Simulation summary

TaSi₅C₆ (P3m1) by GFN1-xTB (tight binding) => frequency of the lowest Γ-point optical mode (negative values denote imaginary frequencies) 63.95 cm⁻¹
RuPtNi₂Al₈ (C2) by PET-OMAD-S (machine-learned potential) => atomic volume 14.9 Å³ per atom
Hf2S3Se (P3m1), -1.5% biaxial strain in the (0001) plane by PBE => harmonic average of the effective mass of holes over crystal directions 0.289 m_e
SnSiO₄ (Cmmm), +1.6% [100] uniaxial strain, lateral dimensions fixed by PBEsol => strain energy 3.678 meV atom⁻¹, uniaxial tensile stress (negative in compression) 7.838 GPa
Li₂HfWS₆ (R3) by HSE06@PBE => calculated band-gap energy 1.45 eV
rutile NiF2 (P42/mnm) by PBEsol (remark: doubtful) => atomic volume 10.6 Å³ per atom; vs expt.: volume = 11.11 Å³/atom (diffraction)
Zn₂GeSiN₄ (Pc), (001) biaxial strain, ε = +2.25% by HSE06@PBE => calculated band-gap energy 3.81 eV
Sn6SSe2Te3 (C2/m), +2% biaxial strain in the (001) plane by PBEsol => strain energy 4.879 meV atom⁻¹, average in-plane normal stress (+ tensile, − compressive) 1.395 GPa
Cd₂I₃Cl (R3̄m) by PBE+D3(BJ) (remark: without LO-TO splitting) => highest Γ-point phonon frequency 176 cm⁻¹
Co₂Pd (Immm), (001) biaxial strain, ε = -1.5% by PBE => density of electronic states g(E) within roughly 0.2 eV on either side of the Fermi level 1.078 states/eV per atom, Fermi velocity averaged over the Fermi surface 2.893 10⁵ m/s, spin polarization ratio near the Fermi energy -76.61 %, largest atomic spin magnetic moment 1.765 μB
CaPbZrTiO6 (Pm) by PBEsol => a-axis lattice constant 4.305 Å, unit cell dimension b 3.929 Å, c 7.871 Å, ρ 6.017 g/cm3, nearest-neighbor distance averaged over all atoms 2.012 Å
TiSi₂O₆ (C222) by PET-OMat-S+D3(BJ) (machine-learned potential) => atomic volume 15.8 Å³ per atom
MgLa₄P₄O (P4̄3m) by PBEsol => atomic volume 23.8 Å³ per atom
α-CsSO2F (Pnma), -2% biaxial strain in the (001) plane by WC => calculated smallest direct gap 4.640 eV
ReB₂ (Pmmn) by RPBE => formation energy -0.38 eV/atom
NiCu₃ (Pm3̄m) by r2SCAN => longitudinal wave speed cL in a polycrystal 5.242 km s⁻¹, vt (polycrystal) 2.483 km s⁻¹, Debye temperature from elastic constants 372.2 K
GaAs, uniaxial strain ε = +2% along [111] by PBEsol => a-axis lattice constant 5.686 Å, ρ 5.229 g/cm3, nearest-neighbor distance averaged over all atoms 2.456 Å, smallest first-neighbour distance of gallium 2.456 Å, longest Ga–neighbour distance in the first coordination sphere 2.480 Å, mean transverse strain ε_trans -0.347 %; vs expt.: unstrained GaAs (zincblende, F-43m): a = 5.653 Å (300 K), density = 5.316 g/cm³ (300 K)
Mg₆GaSb (P6̄m2) by PET-OMAD-S (machine-learned potential) => isotropic shear modulus μ (Hill approximation) 13.78 GPa, Hill-averaged Young's modulus 37.15 GPa, elastic stiffness coefficient c11 63.75 GPa, elastic stiffness coefficient c12 32.07 GPa, elastic stiffness coefficient c13 27.31 GPa, elastic stiffness coefficient c33 65.29 GPa
hexagonal HgO, (0001) biaxial strain, ε = -1.5% by PBE+D3(BJ) => atomic volume 16.6 Å³ per atom; vs expt.: unstrained HgO (Imm2): volume = 16.13 Å³/atom (diffraction)
Au5Sb (R32), +1.6% biaxial strain in the (0001) plane by PBEsol => a-axis lattice constant 5.268 Å, ρ 16.71 g/cm3, nearest-neighbor distance averaged over all atoms 2.859 Å, smallest first-neighbour distance of antimony 2.908 Å, longest Sb–neighbour distance in the first coordination sphere 3.042 Å, out-of-plane strain ε⊥ for the (0001) orientation -2.061 %
hexagonal LiO (P6₃/mmc) by GLLB-SC => calculated band-gap energy 4.21 eV; vs expt.: optical gap = 3.0 eV (powder, 295 K, UV/Vis diffuse reflectance)
rhombohedral BaTiO₃, biaxially strained by +1.6% in the (101̄0) plane, cell otherwise fixed by CHGNet 0.3.0+D3(BJ) (machine-learned potential) => strain energy 5.295 meV atom⁻¹, average in-plane normal stress (+ tensile, − compressive) 3.483 GPa
SnGe (P63mc) by LDA (remark: doubtful: it includes the strain energy of another functional's geometry) => ΔE relative to R3̄m -65.07 meV atom⁻¹
Al₂PAs (R3̄m), biaxially strained by +2% in the (0001) plane, cell otherwise fixed by revPBE => density of electronic states g(E) within roughly 0.2 eV on either side of the Fermi level 0.378 states/eV per atom, Fermi velocity averaged over the Fermi surface 6.631 10⁵ m/s, strain energy 9.230 meV atom⁻¹, average in-plane normal stress (+ tensile, − compressive) 3.704 GPa
cubic ReO₃ (Pm3̄m) by PBE => atomic volume 13.6 Å³ per atom; vs expt.: volume = 13.02 Å³/atom (diffraction)
HfSn2S3Se3 (Cm) by r2SCAN+rVV10 => atomic volume 24.6 Å³ per atom
ZrTiO₄ (Pnc2) by PBEsol => formation energy -3.32 eV/atom; vs expt.: ZrTiO4 (orthorhombic alpha-PbO2 type, disordered, Pbcn): formation enthalpy = -3.481 eV/atom (powder, 298 K, oxide-melt solution calorimetry with tabulated oxide enthalpies)
YSc2InN4 (P2/m) by LAK => conduction-band effective mass 0.36 m_e
MoSeTe (P3̄m1), (0001) biaxial strain, ε = +1% by PET-OMAD-S+D3(BJ) (machine-learned potential) (remark: without LO-TO splitting) => highest Γ-point phonon frequency 321 cm⁻¹
YVCo₃C (P6/mmm) by PBE => a-axis lattice constant 5.075 Å, c 6.650 Å
W₃MoS₅Se₃ (Pm) by GW (G0W0 from PBE) => calculated band-gap energy 1.32 eV
Mg₂MoN₂F (P6̄m2) by PET-MAD-S 1.6 (machine-learned potential) (remark: without LO-TO splitting) => highest Γ-point phonon frequency 646 cm⁻¹